First-principles data

At the DFT-r2SCAN level, LiHfIrGe in F4̄3m (lattice parameters set to LiHfIrSn values) shows a theoretical E_gap of 0.74 eV.

According to DFT-PBEsol, MnAl in Pm3̄m (+2% equibiaxial strain in (111), other strain components zero) has a theoretical E_gap of 0.00 eV.

According to PBEsol+DMFT, CoPt₂Al₄ in R3̄m (under biaxial strain of -1.2% in the (0001) plane) has a theoretical E_gap of 0.00 eV.

At the DFT-r2SCAN level, RbK₂H₃ in Immm shows a theoretical E_gap of 3.16 eV.

At the DFT-HSE06 level, LiGe₂H₃O₅ in P1 shows a theoretical E_gap of 3.58 eV.

At the DFT-HSE06 level, chalcopyrite CuInS₂ shows a theoretical E_gap of 1.23 eV. Experimentally, CuInS2 (I-42d) has a band gap of 1.5 eV (tetragonal, direct).

At the TASK level, ZrMoS₄ in Pm (under biaxial strain of +3% in the (001) plane) shows a theoretical E_gap of 0.00 eV.

At the DFT-HSE06 level, D019 MoIr₃ shows a theoretical E_gap of 0.00 eV.

According to GW (G₀W₀@PBE), MgZn3Te4 in P-43m (-3% biaxial strain in the (110) plane) has a theoretical E_gap of 2.17 eV. When unstrained MgZn3Te4 (alloy, F-43m) is measured, the band gap is 2.4 eV (UV-vis-NIR transmittance).

According to DFT-HSE06, In₂Al₃N₅ in R3m (+2% equibiaxial strain in (0001), other strain components zero) has a theoretical E_gap of 2.07 eV.

At the DFT (LDA) level, IrCuPt₄ in I422 (lattice parameters set to IrCuAl₄ values) shows a theoretical E_gap of 0.00 eV.

At the EV93 level, RbKSe₅ in Cm shows a theoretical E_gap of 0.99 eV.

According to HISS, LaMn2Si2 in I4/mmm has a theoretical E_gap of 0.00 eV.

According to DFT-PBEsol, CdZnSe2 in P-4m2 (-1% biaxial strain in the (001) plane) has a theoretical E_gap of 0.70 eV. Experimentally, unstrained CdZnSe2 (alloy, F-43m) has a band gap of 2.1 eV (experimental value quoted from Adachi's 2009 compilation).

At the DD-r²SCANH+SOC level, β-HfMo₂O₈ (under biaxial strain of -2% in the (001) plane) shows a theoretical E_gap of 5.32 eV.

According to DFT-HSE06, Sn₂Pb₃S₂Te₃ in Cm has a theoretical E_gap of 0.50 eV.

According to HSE12s, Sn₃S₂Se₄ in P3̄m1 (under biaxial strain of +3% in the (0001) plane) has a theoretical E_gap of 1.51 eV.

According to HSE12s, Zr2NbCN in C2 has a theoretical E_gap of 0.00 eV.

According to DFT (LDA), MgCdTe2 in R3m (-2% uniaxial strain along [0001]) has a theoretical E_gap of 1.06 eV.

At the DFT-HSE06 level, wurtzite MgTe in P6₃mc shows a theoretical E_gap of 3.30 eV. In the lab, MgTe (P63mc) shows a band gap of 3.49 eV (β, wurtzite, direct).

At the DFT-HSE06 level, Ca₂SnGeSe₄ in P2/m (under biaxial strain of -0.75% in the (001) plane) shows a theoretical E_gap of 1.53 eV.

According to DFT-HSE06, Al₄SiC₄ in P6₃mc (+3% [11̄00] uniaxial strain, lateral dimensions fixed) has a theoretical E_gap of 1.75 eV. Experiment gives unstrained Al4SiC4 (hexagonal wurtzite-type Al4SiC4, P63mc) a band gap of 2.5 eV (phase modulated spectroscopic ellipsometry).

According to DFT-PBEsol, Ba₆SeTe₃S₂ in C2 has a theoretical E_gap of 1.51 eV.

At the DD-r²SCANH level, SnSiO₄ in Cmmm shows a theoretical E_gap of 5.36 eV.